Computed values

MS-PBEl predicts that Al<sub>2</sub>CuNiPt<sub>2</sub>Ti<sub>2</sub> (space group P-4m2, No. 115) has a volume of 14.1 Å³ per atom. LDA gives Cs2H4AsP (space group Imm2) a volume of 20.0 Å³ per atom. HSE06 predicts that Ca<sub>2</sub>LiPO (space group P4/mmm, No. 123) has a volume of 17.2 Å³ per atom. PBEsol gives Pd<sub>2</sub>ScLa (space group P4/mmm, No. 123) a volume of 20.2 Å³ per atom. PET-MAD-S 1.6 (machine-learned potential) predicts that Mg3CdTe4 (space group P-43m) has a volume of 34.1 Å³ per atom. PET-OMat-S (machine-learned potential) gives TiTaCN (space group Pmm2, No. 25) a volume of 10.8 Å³ per atom. HISS gives SnIn<sub>3</sub>AgAu (space group Pmm2, No. 25) a volume of 24.1 Å³ per atom. r2SCAN gives fluorite-type Sn<sub>2</sub>Pt a volume of 22.8 Å³ per atom. Experimentally, it has a volume of 22.25 Å³/atom (diffraction).